DFT results

crystal, symmetry, system, lab value, method, remark, result
MgAuGa, "P6̄2m, no. 189", "+2% biaxial strain in (112̄0), no Poisson relaxation", -, DFT-PBEsol, -, electronic density of states near the Fermi level (within about 0.2 eV) 0.292 states/eV per atom; total energy per atom referenced to zero strain 7.365 meV/atom; mean in-plane stress σ_∥ (positive = tensile) 3.452 GPa
β-NaFeO2-type magnesium tin nitride, -, -, -, DFT-PBEsol, doubtful, low-frequency dielectric constant 10.4
YLi₂B₂C, "I4/mmm, no. 139", -, -, DFT-PBEsol, -, electronic density of states near the Fermi level (within about 0.2 eV) 0.324 states/eV per atom
β-cristobalite silica, "Fd3̄m, no. 227", uniaxial [001] strain of -1.2%, "unstrained SiO2 (P42/mnm): optical gap = 8.75 eV (single crystal, 290 K, optical absorption threshold)", DFT-PBE, -, computed minimum direct energy gap 5.362 eV
Cu3SbS4, I-43m, -, "Cu3SbS4 (I-42m): highest zone-centre phonon = 344 cm⁻¹ (film, Raman)", PET-MAD-S 1.6 (machine-learned potential), without LO-TO splitting, highest phonon wavenumber at q = 0 (without LO–TO splitting) 415 cm^-1
CoNiGe₄, "R3̄m, no. 166", uniaxial [0001] strain of -0.5%, -, DFT (LDA), -, computed energy gap 0.00 eV
Ge6SSe3Te2, C2/m, at 4.5 GPa, -, DFT (r2SCAN), doubtful, shortest Te–neighbor distance in the first coordination shell 2.824 Å
24R-silicon carbide, -, (0001) plane strained biaxially by +1%, "unstrained SiC (24-layer polytype, R3m): volume = 10.37 Å³/atom (diffraction)", MEAM (force field), -, V/N 10.5 Å^3/atom
WMoS₂Se₂, "P6̄m2, no. 187", -, -, PBE+D3(BJ), -, heat of formation -0.80 eV/atom
ZrTi₃O₈, "Cm, no. 8", (010) plane strained biaxially by +1.5%, -, DFT-PBEsol, -, d_max from Ti to its first coordination shell 2.116 Å; lattice strain Δd/d_0 of the (010) planes -1.220 %
GaB₃N₂P₂, "Pmm2, no. 25", -, -, rVV10, -, V/N 14.0 Å^3/atom
ScSbSe2Te, -, "sheet, +1% biaxial strain in its plane", -, PET-OMat-S+D3(BJ) (machine-learned potential), without LO-TO splitting, highest phonon wavenumber at q = 0 (without LO–TO splitting) 264 cm^-1
tin(II) iodide (SnI₂), -, two-dimensional (2D) nanosheet, -, PET-MAD-S 1.6 (machine-learned potential), without LO-TO splitting, highest phonon wavenumber at q = 0 (without LO–TO splitting) 143 cm^-1
CuAu-type InGaP₂, -, -, -, PET-OMAD-S (machine-learned potential), -, lowest zone-centre optic mode frequency (negative when imaginary) 71.26 cm^-1
Ga₅P₄Sb, "I4̄m2, no. 119", -, -, revPBE+D3(BJ), -, computed minimum direct energy gap 0.828 eV
AgMo3, Pm-3m, -, -, PET-OMAD-S (machine-learned potential), -, Hill shear modulus 80.23 GPa; Hill-averaged Young's modulus 215.7 GPa; C11 283.0 GPa; C12 205.1 GPa; C44 129.6 GPa; Poisson's ratio ν_H in the Hill approximation 0.344
Ca2SnTiO6, P4/mmm, -, -, rigid-ion Morse (force field), -, Hill shear modulus 99.33 GPa; Hill-averaged Young's modulus 248.6 GPa; C11 301.8 GPa; C12 96.35 GPa; C13 98.91 GPa; C33 308.7 GPa
Ba₂ZrPbO₆, "I4/m, no. 87", -, -, DFT-PBEsol, doubtful, m_h* (harmonic average over directions) 2.686 m_0
GdCuSn, "P6₃mc, no. 186", -, -, PET-OMat-S (machine-learned potential), -, heat of formation -0.61 eV/atom
YScN₂, "C2/m, no. 12", uniaxial [100] strain of -0.8%, -, DFT-PBEsol, -, computed energy gap 0.00 eV
In₇PAs₆, "R3m, no. 160", -, -, SevenNet-0 (machine-learned potential), -, C44 15.95 GPa
InGaAl₂AsSb₃, "Pm, no. 6", uniaxial [010] strain of +1%, -, DFT-PBE, doubtful: the gap is so narrow that the bands may be crossed or inverted, computed minimum direct energy gap 0.076 eV
MgHgS₂, "R3m, no. 160", "-3.6% biaxial strain in (0001), no Poisson relaxation", -, DFT-PBEsol, -, computed minimum direct energy gap 0.804 eV
MgZn₂O₃, "P3m1, no. 156", (101̄0) plane strained biaxially by -1.5%, -, rigid-ion Morse (force field), -, V/N 11.6 Å^3/atom
In₃Al₃N₂As₄, "P3m1, no. 156", at the lattice parameters of In₃Al₃N₂P₄, -, DFT-PBEsol, -, average nearest-neighbor distance 2.233 Å; mean distance d_avg of the 4 nearest atoms from the As site 2.428 Å
Sn₂GeSi, "P4̄m2, no. 115", -, -, DFT-PBEsol, -, lowest zone-centre optic mode frequency (negative when imaginary) 58.93 cm^-1
In4PAsSb2, R3m, -, -, PET-OMAD-S (machine-learned potential), -, Hill shear modulus 20.94 GPa; Hill-averaged Young's modulus 54.78 GPa; C11 78.50 GPa; C12 32.86 GPa; C13 29.50 GPa; C33 88.28 GPa
Cd2ZnSe3, P3m1, -1.5% biaxial strain in the (11-20) plane, -, DFT-PBEsol, -, conduction-band effective mass 0.07 m_0
gallium(II) sulfide (GaS), -, two-dimensional (2D) nanosheet, -, PW91, -, computed minimum direct energy gap 2.603 eV
Mg2Zn5O7, Cm, +1.2% biaxial strain in the (001) plane, -, DFT-PBEsol, -, d_max from O to its first coordination shell 1.993 Å; lattice strain Δd/d_0 of the (001) planes -1.069 %
NaCrSe₂, "R3̄m, no. 166", (0001) plane strained biaxially by +1%, "unstrained NaCrSe2 (R-3m): ordered moment = 2.36 μB (for Cr, powder neutron diffraction)", PBE+U, -, largest local magnetic moment (spin contribution) 3.337 μB
anti-Ruddlesden–Popper Ba₄As₂O, -, -, -, DFT-PBEsol, -, C33 77.46 GPa; C44 17.25 GPa